DFT results

LaTl2P2S7 (No. 12), neutral P vacancy (next to 4 S), 24-atom cell
functional: LDA
remark: doubtful
net μ_spin per cell: 0.333 Bohr magnetons
maximum spin magnetic moment on a single atom: 0.141 Bohr magnetons

hexagonal TbH3O3(0001) slab, 3.5 Å film
functional: r²SCAN
remark: doubtful: the run may have ended in a false, metastable or unconverged electronic or spin state
surface energy σ: 0.47 J m-2

Ga7AlAs2Sb6 (No. 8), neutral As vacancy (next to 4 Ga), 32-atom cell, from the pure elements
functional: r2SCAN+D4
energy of formation: 3.25 eV

La8Zn, (110)-cut slab, about 8 Å thick ({100} on the underlying cubic axes)
functional: mTASK
electron work function: 2.20 eV

Mg4NiCu(1 0 1) slab (No. 124), 6.0 Å film
functional: PBEsol
surface energy σ: 1.10 J m-2

MnRhSi (Pnma), Ir substituting for Rh, 1 in 8
functional: r²SCAN
a: 6.096 angstrom
lattice parameter b: 3.826 angstrom
lattice parameter c: 7.175 angstrom
⟨dNN⟩ (dopant site, 4-fold coordination): 2.378 angstrom
ΔV/V (per-atom volumes): 0.255 %

CuAl2-type Ta2Ni (I4/mcm)
functional: r²SCAN
atomic volume: 15.5 Å^3/atom
expt.: volume 15.69 Å³/atom (diffraction)

Nb2Si(1 0 0) slab (No. 140), 6.1 Å film
functional: r²SCAN
calculated band gap: 0.00 eV

CaIr2RhAl4(10-10) slab (No. 166), 4.9 Å film
functional: LDA
DOS near EF (about ±0.2 eV): 0.523 states/eV per atom

TaNb2MoCo8 (No. 115)
functional: PBEsol
DOS near EF (about ±0.4 eV): 1.547 states/eV per atom

CaLa2Cu2O6 (No. 139)
functional: PBEsol
elastic stiffness coefficient c33: 228.3 GPa
elastic stiffness coefficient c44: 50.69 GPa
polycrystalline Poisson's ratio ν (Hill average): 0.295
polycrystalline longitudinal sound velocity: 6.050 km/s
polycrystalline transverse sound velocity: 3.261 km/s
Debye temperature from elastic constants: 467.0 K

Fe3Si4(0 1 0) slab (No. 12), 5.4 Å film
functional: r²SCAN
remark: doubtful
average nearest-neighbor distance ⟨dNN⟩: 2.303 angstrom
height difference between the highest and lowest nuclei in the film: 3.844 angstrom
minimum atomic pair distance r_min: 2.267 angstrom

Rb5H3Cl2 (C2/m), neutral H vacancy (6-fold site), 30-atom cell
functional: r²SCAN
avg. 1NN radial relaxation around the defect (+ outward, − inward): 0.108 angstrom
maximum host-atom displacement: 0.112 angstrom

PtPdSi (No. 6), Co substitutional on Pt (site 1 of 3), 1 in 12
functional: r²SCAN
substitution energy: 0.97 eV

Nb2MoZn(1 1 0) slab (No. 123), 11.5 Å film
functional: TASK
calculated band gap: 0.00 eV

CuInTeS (P1)
functional: HSE06
CBM effective mass: 0.10 m_e